Computed values

Compound	Space group	Method	Remark	Bulk modulus [GPa]	experiment
gray As	R-3m	BEEF-vdW	it relaxed far from the starting structure	16	bulk modulus = 59 GPa
orthorhombic BeSiN2	Pna21	optB88-vdW	-	223	-
samarium scandium oxide SmScO3	Pnma	HSE06+D3	-	187	-
2H-SnS2	-	BEEF-vdW, under hydrostatic pressure	-	15	bulk modulus = 27.9 GPa
cubic ZrW2O8	P213	DFT (PBEsol)	-	98	bulk modulus = 74.5 GPa (alpha, cubic, 300 K, resonant ultrasound)
YCu2	Imma	optB86b-vdW	-	90	-
CoP	Pnma	BLYP	-	153	-
chalcopyrite ZnGeAs2	-	HSE06+D3	-	77	-